First-principles data

- CdO (Fm-3m): PBE+D3 bulk modulus 125 GPa; vs observed: bulk modulus 147 GPa (powder, high-pressure X-ray diffraction)
- YScAlN3 (P3m1): DFT (PBE) bulk modulus 190 GPa
- K2Sb2ZrS6 (P-3): DFT (PBEsol) bulk modulus 33 GPa
- CaAg2GeO4 (I-42m): MACE-MPA-0 (machine-learned potential) bulk modulus 69 GPa
- TaZnB4 (Pmmm), on the lattice of TaAlB4: DFT (PBE) bulk modulus 270 GPa
- ordered Sn0.5Ge0.25Si0.25 (Pm): SevenNet-0 (machine-learned potential) bulk modulus 48 GPa
- FeCo2Ni (P3m1): MACE-MPA-0 (machine-learned potential) bulk modulus 175 GPa
- cubic calcium titanate (Pm-3m): DFT (PBE) bulk modulus 175 GPa; vs observed: CaTiO3 (Pnma): bulk modulus 176 GPa